Simulation summary

Task: estimate the DFT-HSE06 result for SnCdCu2S2Se2 (Amm2).
Answer: cell volume per atom 23.1 Å^3/atom

Task: estimate the HSE06+D3 result for C2F6Se (P21/m) (external pressure of 1.5 GPa).
Answer: ρ_calc 2.997 g/cm^3, average distance from each atom to its closest neighbor 1.480 Å, shortest C–X distance (X in the first shell) 1.335 Å and maximum first-shell bond length around carbon 1.480 Å

Task: estimate the BEEF-vdW result for NbTa (Pmm2).
Answer: E_f 0.00 eV atom⁻¹

Q: What does DFT-r2SCAN give for LaCu2NaP2 (P-3m1)?
A: The E_f is -0.84 eV atom⁻¹.

Task: estimate the MACE-MPA-0 (machine-learned potential) result for NiMnZr6 (I4/mmm).
Answer: min. optical phonon freq. at Γ (imag. as negative) 75.75 cm⁻¹

Task: estimate the PET-OMat-S (machine-learned potential) result for Cs2InBiBr6 (Fm-3m) (-1% biaxial strain in the (001) plane).
Answer: strain-induced change in total energy 0.939 meV atom⁻¹ and average in-plane stress (σ_xx + σ_yy)/2 (tensile > 0) -0.359 GPa

Q: What does DFT-r2SCAN give for Sr2CuSO6 (I4/m)?
A: The ρ_calc is 5.540 g/cm^3, the average distance from each atom to its closest neighbor is 1.898 Å, the lattice parameter a is 5.190 Å, the cell parameter along the c axis is 8.163 Å and the mean bond length between the S site and its 6 nearest neighbours is 1.698 Å.

Q: What does revM06 give for Bi3SbS3 (P21/m) (+2% (100) biaxial strain, out-of-plane dimension fixed)?
A: The calculated E_gap is 2.30 eV.

Q: What does evGW0@r2SCAN give for GaScB2O6 (R-3)?
A: The calculated E_gap is 8.09 eV.

Task: estimate the DFT-HSE06 result for ZnBa2F6 (I4/mmm).
Answer: calculated minimum direct band gap 8.081 eV

Task: estimate the GAM result for NiPtCo5Fe5 (Imm2) (remark: doubtful: it includes the strain energy of another functional's geometry).
Answer: E_f -0.06 eV atom⁻¹

Q: What does SOGGA11 give for TiZrSc6 (Pmm2) (remark: doubtful: it includes the strain energy of another functional's geometry)?
A: The E_f is 0.05 eV atom⁻¹.

Task: estimate the MN12-SX result for hcp Fe (P63/mmc).
Answer: calculated E_gap 0.00 eV
When Fe (Im-3m) is measured, the band gap is 0 eV (a metal, no gap).

Q: What does DFT-r2SCAN give for Au5Cr (Cmmm) (-3.6% [010] uniaxial strain, lateral dimensions fixed)?
A: The density of electronic states g(E) within roughly 0.2 eV on either side of the Fermi level is 0.306 states/eV per atom, the spin polarization near the Fermi level is -6.92 % and the largest single-site spin moment (m_max) is 3.854 μB.

Q: What does r2SCAN+D4 give for C4H9NO3 (P212121)?
A: The cell volume per atom is 7.7 Å^3/atom.
Measurements on it find a volume of 8.27 Å³/atom (100 K, diffraction).

Task: estimate the vdW-DF3-opt2 result for Ge8H19AlCl2N2 (P21) (remark: doubtful: it includes the strain energy of another functional's geometry).
Answer: E_f -0.08 eV atom⁻¹